Simulation summary

* tetragonal Li2O [P4_2/mnm], -1.5% uniaxial strain along [100]: PBEsol (remark: without LO-TO splitting) highest Γ-point phonon frequency 697 cm-1 [expt.: unstrained Li2O (antifluorite, Fm-3m): highest zone-centre phonon 520 cm⁻¹ (powder, Raman spectroscopy)]
* Zr2CO [R-3m], +0.5% uniaxial strain along [0001]: SevenNet-0 (machine-learned potential) V/N 12.8 Å3/atom
* monoclinic Zn2Sn2GeO8 [C2]: r2SCAN mean high-frequency relative permittivity 3.895, long-wavelength index of refraction (isotropic average) 1.974
* tetragonal Cu3AlS4 [I-42m]: MS-B86bl DOS within ~0.2 eV of EF 0.725 states/eV per atom
* monoclinic MgZnHfTiN4 [P2/m]: r2SCAN smallest first-neighbour distance of hafnium 2.172 Å, first-shell Hf bond distance (max.) 2.173 Å
* ScAu5Si [P4/mmm]: LDA formation energy per atom -0.36 eV/atom
* monoclinic Ca2ZnNAs [P2_1/m]: PBEsol calculated band-gap energy 0.60 eV
* monoclinic Sn3As2P [C2/m]: r²SCAN+rVV10 harmonic average of the effective mass of holes over crystal directions 0.177 m0, Γ-point frequency of the computational cell's topmost phonon branch 303.4 cm-1, formation energy referenced to the C2/m phases of SnP and SnAs 2.443 meV per atom